Computed values

Task: estimate the Boltzmann equation in r²SCAN result for Ba$_{3}$Sb$_{2}$P (P-62m).
Answer: relative coherence contribution to the lattice thermal conductivity at room temperature (BTE, r2SCAN) 6.53 %, κ$_{ph}$ anisotropy ratio (max/min, 300 K, r2SCAN-BTE) 1.24, smallest eigenvalue of the κ$_{L}$ tensor at room temperature (r2SCAN-BTE) 1.62 W/mK, mean phonon Γ/ω at room temperature (r2SCAN BTE) 2.79 % and average κ$_{L}$ at room temperature (BTE, r2SCAN) 1.75 W/mK

Q: What does Boltzmann equation in r²SCAN give for TlTiSbO$_{6}$ (P312)?
A: The relative coherence contribution to the lattice thermal conductivity at room temperature (BTE, r2SCAN) is 4.04 %, the κ$_{ph}$ anisotropy ratio (max/min, 300 K, r2SCAN-BTE) is 1.10, the smallest eigenvalue of the κ$_{L}$ tensor at room temperature (r2SCAN-BTE) is 6.10 W/mK, the mean phonon Γ/ω at room temperature (r2SCAN BTE) is 1.83 % and the κ$_{l}$,avg at room temperature (r²SCAN) is 6.52 W/mK.

Q: What does Boltzmann equation in r²SCAN+rVV10 give for B20 RuGe (P213)?
A: The relative coherence contribution to the lattice thermal conductivity at room temperature (BTE, r2SCAN) is 1.70 %, the κ$_{ph}$ anisotropy ratio (max/min, 300 K, r2SCAN-BTE) is 1.00, the smallest eigenvalue of the κ$_{L}$ tensor at room temperature (r2SCAN-BTE) is 9.19 W/mK, the mean fractional phonon linewidth ⟨Γ/ω⟩ at room temperature from vdW-corrected r²SCAN is 0.7 % and the average κ$_{L}$ at room temperature (BTE, r2SCAN) is 9.19 W/mK.

Task: estimate the Boltzmann equation in r²SCAN result for Hf$_{7}$ZrO$_{16}$ (P1).
Answer: relative coherence contribution to the lattice thermal conductivity at room temperature (BTE, r2SCAN) 6.86 %, κ$_{ph}$ anisotropy ratio (max/min, 300 K, r2SCAN-BTE) 1.22, smallest eigenvalue of the κ$_{L}$ tensor at room temperature (r2SCAN-BTE) 8.24 W/mK, mean phonon Γ/ω at room temperature (r2SCAN BTE) 1.73 %, average κ$_{L}$ at room temperature (BTE, r2SCAN) 9.12 W/mK and mean phonon thermal conductivity κ$_{ph}$ at room temperature and 20 nm grain size calculated with the r2SCAN functional 3.59 W/mK

Q: What does Boltzmann equation in r²SCAN give for KCuZrTe$_{3}$ (P2$_{1}$/m)?
A: The relative coherence contribution to the lattice thermal conductivity at room temperature (BTE, r2SCAN) is 19.58 %, the lattice thermal conductivity anisotropy κ$_{max}$/κ$_{min}$ at room temperature (r2SCAN) is 3.8, the smallest principal value of the lattice thermal conductivity tensor at room temperature calculated with the r²SCAN functional is 0.35 W/mK, the mean relative phonon linewidth at room temperature (r2SCAN) is 4.7 % and the average κ$_{L}$ at room temperature (BTE, r2SCAN) is 0.79 W/mK.

Task: estimate the Boltzmann equation in r²SCAN result for PbTa$_{2}$O$_{6}$ (lead metatantalate) (C2/c).
Answer: relative coherence contribution to the lattice thermal conductivity at room temperature (BTE, r2SCAN) 8.99 %, κ$_{ph}$ anisotropy ratio (max/min, 300 K, r2SCAN-BTE) 1.86, smallest eigenvalue of the κ$_{L}$ tensor at room temperature (r2SCAN-BTE) 2.81 W/mK, mean phonon Γ/ω at room temperature (r2SCAN BTE) 2.11 % and κ$_{l}$,avg at room temperature (r²SCAN) 4.15 W/mK

Q: What does Boltzmann equation in r²SCAN+rVV10 give for Bi$_{4}$In$_{2}$S$_{9}$ (P-3c1)?
A: The relative coherence contribution to the lattice thermal conductivity at room temperature (BTE, r2SCAN) is 33.73 %, the lattice thermal conductivity anisotropy κ$_{max}$/κ$_{min}$ at room temperature (dispersion-corrected r2SCAN) is 1.18, the minimum over directions of the lattice thermal conductivity (LTC) at room temperature using r²SCAN with a dispersion correction is 1.22 W/mK, the mean fractional phonon linewidth ⟨Γ/ω⟩ at room temperature from vdW-corrected r²SCAN is 5.4 % and the average κ$_{L}$ at room temperature (BTE, r2SCAN) is 1.29 W/mK.

Task: estimate the Boltzmann equation in r²SCAN result for Na$_{2}$Ti$_{6}$O$_{13}$ (disodium hexatitanate) (C2/m).
Answer: relative coherence contribution to the lattice thermal conductivity at room temperature (BTE, r2SCAN) 41.02 %, κ$_{ph}$ anisotropy ratio (max/min, 300 K, r2SCAN-BTE) 2.03, smallest eigenvalue of the κ$_{L}$ tensor at room temperature (r2SCAN-BTE) 1.25 W/mK, mean phonon Γ/ω at room temperature (r2SCAN BTE) 7.45 % and κ$_{l}$,avg at room temperature (r²SCAN) 2.04 W/mK

Task: estimate the Boltzmann equation in r²SCAN result for Mg$_{2}$PN$_{3}$ (Cmc2$_{1}$).
Answer: relative coherence contribution to the lattice thermal conductivity at room temperature (BTE, r2SCAN) 1.50 %, κ$_{ph}$ anisotropy ratio (max/min, 300 K, r2SCAN-BTE) 1.38, smallest principal value of the lattice thermal conductivity tensor at room temperature calculated with the r²SCAN functional 22.2 W/mK, mean phonon Γ/ω at room temperature (r2SCAN BTE) 0.90 % and average κ$_{L}$ at room temperature (BTE, r2SCAN) 26.99 W/mK

Q: What does Boltzmann equation in r²SCAN+rVV10 give for Bi8Te3 (R-3m)?
A: The relative coherence contribution to the lattice thermal conductivity at room temperature (BTE, r2SCAN) is 9.00 % and the mean phonon Γ/ω at room temperature (r2SCAN BTE) is 1.40 %.

Q: What does Boltzmann equation in r²SCAN+rVV10 give for ullmannite-type IrSbSe?
A: The relative coherence contribution to the lattice thermal conductivity at room temperature (BTE, r2SCAN) is 0.45 %, the κ$_{ph}$ anisotropy ratio (max/min, 300 K, r2SCAN-BTE) is 1.00, the smallest eigenvalue of the κ$_{L}$ tensor at room temperature (r2SCAN-BTE) is 18.06 W/mK, the mean phonon Γ/ω at room temperature (r2SCAN BTE) is 0.23 % and the isotropically averaged lattice contribution to the thermal conductivity at room temperature (vdW-corrected r2SCAN) is 18.1 W/mK.

Task: estimate the Boltzmann equation in r²SCAN result for brownmillerite-type C2A.
Answer: relative coherence contribution to the lattice thermal conductivity at room temperature (BTE, r2SCAN) 16.33 %, lattice thermal conductivity anisotropy κ$_{max}$/κ$_{min}$ at room temperature (r2SCAN) 1.34, smallest principal value of the lattice thermal conductivity tensor at room temperature calculated with the r²SCAN functional 4.62 W/mK, mean relative phonon linewidth at room temperature (r2SCAN) 3.4 % and average κ$_{L}$ at room temperature (BTE, r2SCAN) 5.40 W/mK

Task: estimate the Boltzmann equation in r²SCAN result for Mg$_{2}$Si$_{2}$SbP$_{3}$ (C2).
Answer: relative coherence contribution to the lattice thermal conductivity at room temperature (BTE, r2SCAN) 0.75 %, κ$_{ph}$ anisotropy ratio (max/min, 300 K, r2SCAN-BTE) 1.22, smallest eigenvalue of the κ$_{L}$ tensor at room temperature (r2SCAN-BTE) 11.97 W/mK, mean phonon Γ/ω at room temperature (r2SCAN BTE) 0.76 %, average κ$_{L}$ at room temperature (BTE, r2SCAN) 13.14 W/mK and mean phonon thermal conductivity κ$_{ph}$ at room temperature and 20 nm grain size calculated with the r2SCAN functional 3.03 W/mK

Task: estimate the Boltzmann equation in r²SCAN+rVV10 result for Al$_{2}$SiTe (I-42d).
Answer: relative coherence contribution to the lattice thermal conductivity at room temperature (BTE, r2SCAN) 0.68 %, κ$_{ph}$ anisotropy ratio (max/min, 300 K, r2SCAN-BTE) 1.11, smallest eigenvalue of the κ$_{L}$ tensor at room temperature (r2SCAN-BTE) 14.95 W/mK, mean phonon Γ/ω at room temperature (r2SCAN BTE) 0.68 % and isotropically averaged lattice contribution to the thermal conductivity at room temperature (vdW-corrected r2SCAN) 16.1 W/mK

As measured, CuSbS2 (Pnma) has a thermal conductivity of 1.5 W/(m K) (300 K).
Q: What does Boltzmann equation in r²SCAN+rVV10 give for CuSbS$_{2}$ (copper antimony disulphide) (Pnma)?
A: The relative coherence contribution to the lattice thermal conductivity at room temperature (BTE, r2SCAN) is 4.00 %, the κ$_{ph}$ anisotropy ratio (max/min, 300 K, r2SCAN-BTE) is 2.37, the minimum over directions of the lattice thermal conductivity (LTC) at room temperature using r²SCAN with a dispersion correction is 2.03 W/mK, the mean fractional phonon linewidth ⟨Γ/ω⟩ at room temperature from vdW-corrected r²SCAN is 3.5 % and the average κ$_{L}$ at room temperature (BTE, r2SCAN) is 3.48 W/mK.

Task: estimate the Boltzmann equation in r²SCAN+rVV10 result for half-Heusler TiPdSn (F-43m).
Answer: relative coherence contribution to the lattice thermal conductivity at room temperature (BTE, r2SCAN) 0.46 %, κ$_{ph}$ anisotropy ratio (max/min, 300 K, r2SCAN-BTE) 1.00, smallest eigenvalue of the κ$_{L}$ tensor at room temperature (r2SCAN-BTE) 15.60 W/mK, mean fractional phonon linewidth ⟨Γ/ω⟩ at room temperature from vdW-corrected r²SCAN 0.6 % and isotropically averaged lattice contribution to the thermal conductivity at room temperature (vdW-corrected r2SCAN) 15.6 W/mK